DFT results

According to r2SCAN meta-GGA, K2PtC2 (space group P-3m1) has a cell volume per atom of 23.8 Å3/atom. According to PET-MAD-S 1.6+D3(BJ) (machine-learned potential), Hg3ZnS3Se (space group Pm) has a formation energy from the elements of -0.43 eV per atom. According to DFT (PBEsol), CuIn3As2Se2 (space group P-4m2, #115) has a unit cell dimension a of 4.225 angstrom, a c lattice constant of 11.70 angstrom, a density of 5.694 g/cm³, a mean nearest-neighbour distance of 2.542 angstrom, a smallest first-neighbour distance of selenium of 2.417 angstrom and a maximum distance from Se to its first-shell neighbors of 2.638 angstrom. According to HSE06 hybrid DFT, a sheet of elemental iodine (remark: doubtful: this k-mesh is coarse for a metal) has a WF of 5.39 eV. At the DFT (PBEsol) level, BaSrZr2O6 (space group R3m, #160) shows a unit cell dimension a of 5.878 angstrom, a c lattice constant of 14.45 angstrom, a density of 5.802 g/cm³, a mean nearest-neighbour distance of 2.208 angstrom, a smallest first-neighbour distance of zirconium of 2.058 angstrom and a maximum distance from Zr to its first-shell neighbors of 2.106 angstrom. At the DFT-LDA level, HfWN (space group P31m, #157) (+2.4% isotropic strain within the (11-20) plane) shows a theoretical band gap of 0.00 eV. At the DFT (PBEsol) level, K2CdSe2O6 (space group R-3m, #166) (-1% isotropic strain within the (0001) plane) shows a strain energy Es of 1.445 meV per atom and an average in-plane stress (tensile positive) of -1.365 GPa. Measurements on AlAs (F-43m) find a longitudinal speed of sound of 5.7 km/s (approximate, derived from GaAs/AlAs superlattice line frequencies with elastic model, along growth axis, Raman folded acoustic phonons). Measurements on AlAs (zincblende, F-43m) find a Poisson's ratio of 0.3 and a Vickers hardness of 5 GPa. At the RPBE level, wurtzite aluminium arsenide (space group P63mc, #186) shows an elastic stiffness constant C33 of 135.3 GPa, an elastic stiffness constant C44 of 31.81 GPa, an isotropic Poisson ratio (VRH) of 0.250, a Vickers hardness predicted by an empirical model of 5.771 GPa, a longitudinal sound speed in the polycrystalline material of 5.713 km/s and a polycrystalline transverse sound velocity of 3.300 km/s. According to DFT (PBEsol), Sc2GaAlO6 (space group R3, #146) (+3% isotropic strain within the (0001) plane) has a unit cell dimension a of 5.256 angstrom, a c lattice constant of 13.43 angstrom, a density of 4.383 g/cm³, a mean nearest-neighbour distance of 1.979 angstrom, a smallest first-neighbour distance of aluminum of 1.929 angstrom and a maximum distance from Al to its first-shell neighbors of 2.009 angstrom. At the DFT (PBEsol) level, In2GaSb3 (space group I-4m2) shows a theoretical band gap of 0.00 eV. According to DFT (PBE), rubidium trifluorocadmate (space group Pm-3m, #221) (-1.5% isotropic strain within the (110) plane) has an average electron effective mass of 0.43 m_e. Measurements on InP (phase not stated) find a band gap of 1.35 eV (direct, unstrained). At the PBE+SOC level, rock-salt InP (space group Fm-3m) (on the lattice of InAs) shows a theoretical band gap of 0.00 eV. According to r2SCAN meta-GGA, HfTaTi2Si4 (space group Pmmm, #47) has an electronic density of states near the Fermi level (within about 0.2 eV) of 0.521 states/eV per atom. According to DFT (PBE), a sheet of PbCl2 has an average electron effective mass of 0.42 m_e. When GeO2 (rutile, P42/mnm) is measured, the band gap is 4.68 eV (10 K, optical absorption). At the B3LYP level, ideal β-cristobalite germanium(IV) oxide (space group Fd-3m, #227) shows a theoretical band gap of 4.57 eV. Experiment gives Tc (P63/mmc) a volume of 14.30 Å³/atom (diffraction). According to MACE-MPA-0 (machine-learned potential), technetium (space group Im-3m, #229) has a cell volume per atom of 14.6 Å3/atom. Experimentally, unstrained NiO (rhombohedral, R-3m) has an ordered moment of 2 μB (for Ni, neutron diffraction). According to DFT (PBEsol), NiO (space group R-3m) (-1.2% biaxial strain in the (11-20) plane) has a largest on-site spin moment of 1.256 Bohr magnetons, a strain energy Es of 2.630 meV per atom and an average in-plane stress (tensile positive) of -3.758 GPa. Measurements on CdIn2Te4 (I-4) find a volume of 34.10 Å³/atom (diffraction). According to DFT (PBE), defect chalcopyrite cadmium indium telluride (space group I-4, #82) has a cell volume per atom of 37.2 Å3/atom. In experiments on unstrained SiO2 (P3121), the volume is 12.58 Å³/atom (diffraction). At the non-SCC DFTB (tight binding) level, alpha-quartz SiO2 (space group P3221) (-1% biaxial strain in the (0001) plane) shows a cell volume per atom of 12.1 Å3/atom. At the r2SCAN meta-GGA level, Au2PbPBi (space group Amm2, #38) (remark: doubtful: it includes the strain energy of another functional's geometry) shows a formation energy from the elements of 0.13 eV per atom. At the DFT (PBE) level, GdGa3O6 (space group Cm, #8) (+2.4% isotropic strain within the (001) plane) shows a unit cell dimension a of 13.21 angstrom, a lattice parameter b of 3.346 angstrom, a c lattice constant of 6.048 angstrom, a density of 5.879 g/cm³, a mean nearest-neighbour distance of 1.933 angstrom and a smallest first-neighbour distance of oxygen of 1.831 angstrom. At the DFT (PBEsol) level, NiCoPt2 (space group Cmmm, #65) (+1% isotropic strain within the (010) plane) shows a cell volume per atom of 13.0 Å3/atom. As measured, CdSe (α, P63mc) has a formation enthalpy of -147.1 kJ/mol (298.15 K, third-law evaluation, Knudsen effusion vapour pressure). According to DFT (PBE), CdSe (space group P63/mmc) has a formation energy from the elements of -0.52 eV per atom. At the DFT (PBEsol) level, yttrium sesquioxide (space group Pbcn, #60) (remark: doubtful) shows a hole effective mass mh* harmonically averaged over directions of 1.767 m_e.